HSE06@PBE predicts that the Al$_\text{Ga}$ defect in tetragonal ordered In$_{0.5}$Ga$_{0.5}$N in P-4m2 (1 out of 8) has a theoretical widest gap near the Fermi level of 1.471 eV and a theoretical gap between filled and empty levels of 1.471 eV. When In0.5Ga0.5N (alloy, wurtzite, P63mc) is measured, the band gap is 1.75 eV (film, 295 K, optical absorption). HSE06 predicts that Hg on the Na site (site 1 of 2) in Na2H6SeSO10 in P1 (1 in 4) has a theoretical widest gap near the Fermi level of 2.841 eV, a theoretical gap between filled and empty levels of 1.316 eV, a net spin moment of the cell of 1 μB and a largest spin moment on one atom of 0.284 μB. LDA predicts that BaCaW2O8 in I-4 has a theoretical widest gap near the Fermi level of 4.087 eV and a theoretical gap between filled and empty levels of 4.087 eV. HSE06 gives a neutral W-on-Mo antisite in WMoSe4 in P-6m2 (24-atom cell) a theoretical widest gap near the Fermi level of 1.320 eV and a theoretical gap between filled and empty levels of 1.320 eV. Experiment gives Mo0.5W0.5Se2 (monolayer, P63/mmc) an optical gap of 1.57 eV (monolayer, 300 K, photoluminescence). LDA gives the Sb$_\text{Ge}$ defect in orthorhombic ordered Sn$_{0.5}$Ge$_{0.5}$O$_{2}$ in Cmmm (1 out of 4) a theoretical widest gap near the Fermi level of 0.208 eV and a theoretical gap between filled and empty levels of 0.000 eV. r2SCAN gives a neutral O interstitial in ZrNCl in R-3m (24-atom cell) a theoretical widest gap near the Fermi level of 2.124 eV and a theoretical gap between filled and empty levels of 2.124 eV. As measured, undoped ZrNCl (R-3m) has a band gap of 3.0 eV. r2SCAN0 gives orthorhombic CrO$_{3}$ in Ama2 a theoretical widest gap near the Fermi level of 4.405 eV and a theoretical gap between filled and empty levels of 4.405 eV. Measurements on it find an optical gap of 2.0 eV. PBE0@PBE predicts that the neutral O$_\text{i}$ defect in orthorhombic HfGeO$_{4}$ in Cmmm (supercell of 24 atoms) has a theoretical widest gap near the Fermi level of 4.641 eV and a theoretical gap between filled and empty levels of 4.641 eV.